[HSE06 hybrid DFT] TiMo2SiN2 (P4mm), on the lattice of CrMo2SiN2: calculated bandgap = 0.00 eV
[vdW-DF-cx] Tl4MnHfF12 (R-3m, #166), 6 GPa: net magnetization = 0.17 μB per atom
[SCAN] triclinic CuWO4, biaxially strained by +2.4% in the (001) plane: density of electronic states g(E) within roughly 0.4 eV on either side of the Fermi level = 0.351 states/eV per atom
[r2SCAN meta-GGA] Sn2Zn3Se3Te2 (R-3m): D_calc = 6.431 g/cm3, mean distance to the closest neighbouring atom = 2.852 angstrom, length of lattice vector a = 4.076 angstrom, c = 49.84 angstrom, ⟨dNN⟩ (Zn site, 6-fold coordination) = 2.828 angstrom
[DFT (PBEsol)] LaZrNbO6 (P-31c): Hill-averaged shear modulus GH = 54.38 GPa, Young's modulus E in the Hill approximation = 144.3 GPa, C11 = 269.9 GPa, C12 = 140.7 GPa, C13 = 94.07 GPa
[r2SCAN-L] Zr3Pt2NiGe3 (P3m1, #156): harmonic average of the effective mass of holes over crystal directions = 0.500 m₀
[DFT (PBEsol)] Mn3WO6 (R-3, #148) (remark: not the ground state): average volume per atom = 11.6 A^3/atom; vs experiment: volume = 11.96 Å³/atom (diffraction)
[r2SCAN+D3(BJ)] TiW3S4Se4 (P3m1, #156): average volume per atom = 19.5 A^3/atom
[HSE03] MnFe8Ni3 (Pmmm, #47), 7.5 GPa: net magnetization = 2.52 μB per atom
[r2SCAN meta-GGA] RbMgP (P4/nmm, #129): average volume per atom = 26.7 A^3/atom
[HSE06 hybrid DFT] Hg2Zn2S3Te (P4mm, #99): density of electronic states g(E) within roughly 0.2 eV on either side of the Fermi level = 0.114 states/eV per atom
[DFT-LDA] alpha-KrF2 (I4/mmm, #139), 1 GPa (remark: without LO-TO splitting): highest-frequency Γ mode without LO–TO splitting = 521 cm-1
[r2SCAN meta-GGA] Sn2P2O7 (P2_1/c, #14), constrained to the Cu2P2O7 lattice: mean distance to the closest neighbouring atom = 1.601 angstrom, ⟨dNN⟩ (Sn site, 4-fold coordination) = 2.226 angstrom
[r2SCAN+D3(BJ)] MnIrO4 (P2_1, #4) (remark: doubtful): lowest ω_opt(Γ) (< 0 if imaginary) = 29.85 cm-1
[TPSS] Zn2Cd3S3Se2 (R3m, #160): calculated smallest valence-to-conduction band gap at the same k-point = 0.769 eV
[rVV10] La4PdCuZn2 (P-6m2, #187): incompressibility = 33 GPa
[HSE06 hybrid DFT] Nb2MoSiGe5 (C2, #5): calculated bandgap = 0.00 eV
[DFT-LDA] Mg4Ag2Au4InPb (P2/m) (remark: doubtful: it includes the strain energy of another functional's geometry): heat of formation = -0.34 eV/atom
[revM06] POF (P2_1, #4), +1.2% axial strain in the [001] direction: calculated bandgap = 7.18 eV
[rev-vdW-DF2] ordered Ta0.25Nb0.75N (P2_1/m, #11), 3 GPa: density of electronic states g(E) within roughly 0.4 eV on either side of the Fermi level = 0.390 states/eV per atom
[HSE06 hybrid DFT] Nb4Mo2Si3Ge (Immm) (remark: doubtful: it includes the strain energy of another functional's geometry): heat of formation = -0.58 eV/atom
[r2SCAN+rVV10] Mo, -1.2% axial strain in the [001] direction: density of electronic states g(E) within roughly 0.2 eV on either side of the Fermi level = 0.567 states/eV per atom, mean Fermi velocity ⟨vF⟩ = 8.461 10⁵ m/s, strain-induced change in total energy = 3.247 meV/atom, uniaxial tensile stress (negative in compression) = -5.482 GPa
[PET-OMat-S (machine-learned potential)] Sc3FeN (Pm-3m): heat of formation = -0.66 eV/atom
[r2SCAN meta-GGA] Rb2PdO2 (Immm, #71): electron band mass = 2.08 m₀
[GAM] Mg4Sn3S7 (Imm2, #44): harmonic average of the effective mass of holes over crystal directions = 0.375 m₀
[DFT (PBEsol)] Au6InSn (Cmmm, #65): lowest ω_opt(Γ) (< 0 if imaginary) = 50.58 cm-1, reflectance at 589 nm = 73.71 %, refractive index n (λ = 589 nm) = 1.881, k (589 nm) = 4.507, k (193 nm) = 1.840
[HSE06 hybrid DFT] MnFe2PtNi4 (P4/mmm): density of electronic states g(E) within roughly 0.2 eV on either side of the Fermi level = 0.369 states/eV per atom, spin polarization near the Fermi level = -39.35 %, highest spin moment of any atom = 3.754 Bohr magnetons
[r2SCAN+rVV10] CdZnSeTe (R3m): average volume per atom = 28.2 A^3/atom
[DFT (PBEsol)] C12H30I4N2 (C2/m, #12), 6 GPa: static dielectric constant κ = 6.4
[HISS] TiTaCu5Pt (Pmm2, #25), biaxially strained by -1.2% in the (001) plane: calculated bandgap = 0.00 eV
[rev-vdW-DF2] C28H14Cl2N4 (P-1), +1.5% biaxial strain in the (001) plane: average volume per atom = 11.0 A^3/atom; vs experiment: unstrained C28H14Cl2N4 (P-1): volume = 11.19 Å³/atom (274 K, diffraction)
[PET-OMat-S (machine-learned potential)] CaRuCuSi2 (I-4m2, #119) (remark: without LO-TO splitting): highest-frequency Γ mode without LO–TO splitting = 355 cm-1